* Ti3InN (#65): MACE-MPA-0 (machine-learned potential) (remark: without LO-TO splitting) highest-frequency Γ mode without LO–TO splitting 526 cm⁻¹
* CoB (Pnma), +4.5% shear strain between [001] and [010]: DFT (PBEsol) (remark: without LO-TO splitting) highest-frequency Γ mode without LO–TO splitting 740 cm⁻¹
* CsMgAgSe2 (#67): DFT (PBEsol) (remark: without LO-TO splitting) highest-frequency Γ mode without LO–TO splitting 336 cm⁻¹
* beta-Ti3Au (Pm-3n): HSE06 hybrid DFT (remark: without LO-TO splitting) highest-frequency Γ mode without LO–TO splitting 322 cm⁻¹
* Hg2Zn3Se4Te (R3m), +1% biaxial strain in the (0001) plane: DFT (PBEsol) (remark: without LO-TO splitting) highest-frequency Γ mode without LO–TO splitting 223 cm⁻¹
* RuAl2 (#139): vdW-DF2 (remark: without LO-TO splitting) highest-frequency Γ mode without LO–TO splitting 413 cm⁻¹
* Ag3SbO4 (#218): DFT (PBEsol) (remark: without LO-TO splitting) highest-frequency Γ mode without LO–TO splitting 618 cm⁻¹
* 8H-ZnS (P63mc), -3.6% biaxial strain in the (10-10) plane: DFT (PBEsol) (remark: without LO-TO splitting) highest-frequency Γ mode without LO–TO splitting 360 cm⁻¹ [experiment: unstrained ZnS (F-43m): highest zone-centre phonon 277 cm⁻¹ (Raman scattering at room temperature)]
* ZrWS3Se (#156): r2SCAN+rVV10 (remark: without LO-TO splitting) highest-frequency Γ mode without LO–TO splitting 380 cm⁻¹
* TaPd (#129), under biaxial strain of +3% in the (001) plane, other dimensions fixed: HSE06 hybrid DFT (remark: without LO-TO splitting) highest-frequency Γ mode without LO–TO splitting 184 cm⁻¹
* GdCuOSe (P4/nmm), +1.5% uniaxial strain along [100]: r2SCAN meta-GGA (remark: without LO-TO splitting) highest-frequency Γ mode without LO–TO splitting 497 cm⁻¹
* hexagonal diamond silicon (#194), -1% strain applied along the [0001] axis: DFT-LDA (remark: without LO-TO splitting) highest-frequency Γ mode without LO–TO splitting 514 cm⁻¹ [experiment: unstrained Si (4-layer polytype, P63/mmc): highest zone-centre phonon 516 cm⁻¹ (powder, Raman at room temperature)]
* SiBr2Cl (C2/m): rVV10 (remark: without LO-TO splitting) highest-frequency Γ mode without LO–TO splitting 557 cm⁻¹
* TiMoN (P4/nmm): HSE06 hybrid DFT (remark: without LO-TO splitting) highest-frequency Γ mode without LO–TO splitting 634 cm⁻¹
* TiOs2Pb (#225): PET-MAD-S 1.6 (machine-learned potential) (remark: without LO-TO splitting) highest-frequency Γ mode without LO–TO splitting 195 cm⁻¹
* AgC2N3 (silver dicyanamide) (#62), under biaxial strain of +2% in the (001) plane, other dimensions fixed: DFT (PBEsol) (remark: without LO-TO splitting) highest-frequency Γ mode without LO–TO splitting 2336 cm⁻¹
* Y3Zn2Al (P4/mmm): SevenNet-0 (machine-learned potential) (remark: without LO-TO splitting) highest-frequency Γ mode without LO–TO splitting 210 cm⁻¹
* VCoSi (#216): PET-OMat-S (machine-learned potential) (remark: without LO-TO splitting) highest-frequency Γ mode without LO–TO splitting 356 cm⁻¹
* InGaAl2N4 (#121), under biaxial strain of +2.4% in the (001) plane, other dimensions fixed: PET-OMat-S (machine-learned potential) (remark: without LO-TO splitting) highest-frequency Γ mode without LO–TO splitting 604 cm⁻¹
* fluorite-type cobalt disilicide (#225): r2SCAN meta-GGA (remark: without LO-TO splitting) highest-frequency Γ mode without LO–TO splitting 348 cm⁻¹
* epsilon1-copper germanide, -1% strain applied along the [001] axis: DFT (PBEsol) (remark: without LO-TO splitting) highest-frequency Γ mode without LO–TO splitting 244 cm⁻¹
* YRu2GeAs (#107): r2SCAN meta-GGA (remark: without LO-TO splitting) highest-frequency Γ mode without LO–TO splitting 290 cm⁻¹
* Ba5Ga (#123): DFT (PBEsol) (remark: without LO-TO splitting) highest-frequency Γ mode without LO–TO splitting 99 cm⁻¹
* CoPt4Ni (#123), +1.5% strain applied along the [100] axis: DFT (PBEsol) (remark: without LO-TO splitting) highest-frequency Γ mode without LO–TO splitting 249 cm⁻¹